{"formula": "potassium stannate", "sg": "No. 62", "case": "+3% equibiaxial strain in (100)", "xc": "PBEsol", "mean biaxial stress (tension positive) [GPa]": 2.572}
{"formula": "Nb2W2Se5Te3", "sg": "No. 156", "xc": "PBEsol", "near-Fermi-level density of states (DOS, window half-width ≈ 0.4 eV) [states/eV per atom]": 0.425}
{"formula": "Nd2Ni7P4", "sg": "No. 31", "observed": "a = 3.759, b = 9.238, c = 10.413 Å (diffraction, on the paper's own axes)", "xc": "PBE", "a-axis length [Å]": 3.756, "b [Å]": 9.233, "cell length c [Å]": 10.43}
{"formula": "ScBN2", "sg": "Aem2", "xc": "rev-vdW-DF2", "atomic volume [A^3/atom]": 9.7}